Q: What does PBEsol give for In1 Mn1 Ni2 in Fm-3m?
A: The mean atomic volume is 13.2 Å³/atom.
Experimentally, it has a volume of 13.96 Å³/atom (diffraction).

Task: estimate the MS2 result for Ge1 Si1 V1 in F222.
Answer: near-Fermi-level density of states (DOS, window half-width ≈ 0.2 eV) 0.546 states/eV per atom

Q: What does PBE give for Sn2Ge3Pb3 in Pm?
A: The enthalpy of formation is 0.19 eV/atom.

Q: What does MACE-MPA-0 (machine-learned potential) give for C1 Co4 Fe4 N1 in P4/mmm?
A: The elastic constant C44 is 94.09 GPa.

Task: estimate the AM05 result for F1 Hf1 N1 in F-43m ([111] axis strained uniaxially by -2.4%).
Answer: theoretical direct band gap 4.129 eV

Task: estimate the MACE-MPA-0 (machine-learned potential) result for Cu1 In1 O1 in P2/c ([100] axis strained uniaxially by +4.5%) (remark: doubtful: it relaxed to a cell whose proportions differ from the given one's by over 8%).
Answer: mean atomic volume 18.5 Å³/atom

Task: estimate the PBEsol result for 4H-zinc sulfide in P63mc (under biaxial strain of +1.5% in the (0001) plane).
Answer: ε⊥ (normal to the (0001) plane) -0.956 %

Task: estimate the PBEsol result for fluorite-type strontium chloride in Fm-3m (fluorite (C1) input geometry).
Answer: enthalpy of formation -2.58 eV/atom
When it is measured, the formation enthalpy is -2.862 eV/atom (298 K).

Q: What does WC give for Al1 Ga1 N2 in Pmn21 ([100] axis strained uniaxially by -2.4%)?
A: The CBM effective mass is 0.25 m0.

Q: What does PBE give for Cr1 Fe2 Si3 V2 in Ibam?
A: The net magnetic moment μ is 0.46 μB per atom.

Task: estimate the revPBE result for cubic perovskite barium zirconate ([111] axis strained uniaxially by -1.2%).
Answer: CBM effective mass 0.51 m0

Q: What does HSE06 give for w-boron nitride in P63mc?
A: The theoretical bandgap energy is 6.65 eV.
As measured, BN (hexagonal, P63/mmc) has a band gap of 5.9 eV.

Q: What does PBEsol give for HfZr3WC5 in R3m (-3% uniaxial strain along [11-20])?
A: The mean atomic volume is 11.8 Å³/atom.

Task: estimate the PET-MAD-S 1.6 (machine-learned potential) result for C2 N3 Zr5 in R-3m ((0001) in-plane biaxial strain of -2.25%, no out-of-plane cell relaxation).
Answer: strain energy 21.44 meV/atom and avg. in-plane stress (+ = tension) -12.69 GPa

Task: estimate the GFN1-xTB (tight binding) result for Mo1 S1 Se1 in P-6m2 (sheared by +4.5% between the [1-100] and [0001] axes) (remark: doubtful: it relaxed to a cell whose proportions differ from the given one's by over 8%).
Answer: strain energy 0.682 meV/atom and τ_shear 0.224 GPa

Q: What does SevenNet-l3i5 (machine-learned potential) give for Hf1 O4 Ti1 in Cmmm (under biaxial strain of +1.6% in the (001) plane)?
A: The strain energy is 6.084 meV/atom and the avg. in-plane stress (+ = tension) is 5.086 GPa.